Simulation summary

With PBE+D3(BJ), we obtain for a 2D slab of TiSn2S6 in C2/m (2 layers) an electron affinity of 5.88 eV. With r²SCAN, we obtain for the wurtzite indium(III) antimonide(10-10) surface in P63mc (15.9 Å film) a theoretical band gap of 0.72 eV. In the lab, bulk InSb (sphalerite, F-43m) shows a band gap of 0.17 eV (300 K, direct). With HSE, we obtain for ScCu2InO4 in P-3m1 a theoretical smallest direct gap of 3.251 eV. Calculations on a 2D slab of AlGa2N3 in Fmm2 (3 layers) with r²SCAN yield an ionization potential of 5.73 eV. Calculations on barium disilicide in P6/mmm with GGA-PBEsol yield a formation energy of -0.42 eV/atom. In the lab, BaSi2 (Pnma) shows a formation enthalpy of -140 kJ/mol, or -0.484 eV/atom (powder, Knudsen effusion vapour pressures). Calculations on the FeTi2S2Se2(001) surface in C2/m (15.7 Å film) with MACE-MPA-0 (machine-learned potential) yield a surface energy of 1.00 J/m2. Calculations on HfTi2Nb2C2N3 in Imm2 with r2SCAN+rVV10 yield a density of states within about 0.4 eV of the Fermi level of 0.382 states/eV per atom. Calculations on a (10-10) film of TaN (about 8 Å thick, with W for the outermost Ta) with GGA-PBEsol yield a density of states within about 0.2 eV of the Fermi level of 0.732 states/eV per atom. Calculations on the (110) surface of KTl2Bi in Fm-3m (8.6 Å film) with GGA-PBE yield a mean distance to the nearest neighbour of 3.468 Å, a distance between the film's outermost nuclei of 6.091 Å and a shortest distance between two atoms of 3.404 Å. Calculations on the (11-20) surface of GaAl2As2P in P3m1 (4.0 Å film) with GGA-PBEsol yield an ionization potential of 5.62 eV. Calculations on the fluorite-type cobalt disilicide(111) surface in Fm-3m (12.3 Å film) with GGA-PBEsol yield a surface energy of 1.73 J/m2. With GGA-PBE, we obtain for substitutional Si on the P site (3-fold site) in InBP2 in R3m (under -1% of biaxial strain in the (0001) plane (on the ordered crystal's own axes), 1 in 14) a density of states within about 0.4 eV of the Fermi level of 0.124 states/eV per atom. Calculations on substitutional Si on the Ga site in α-gallia in R-3c (1 in 16) with GGA-PBEsol yield a substitution energy of -0.26 eV. Calculations on the Ga3SbAs2(11-20) surface in P3m1 (6.3 Å film) with PBE+D3(BJ) yield an ionization potential of 4.76 eV. With GGA-PBE, we obtain for the ordered WGe0.5Si1.5(110) surface in P4mm (4.6 Å film) (remark: doubtful) a density of states within about 0.2 eV of the Fermi level of 0.738 states/eV per atom. Calculations on Si2GeO6 in C222 with GGA-PBE yield an electron effective mass of 0.56 m_e.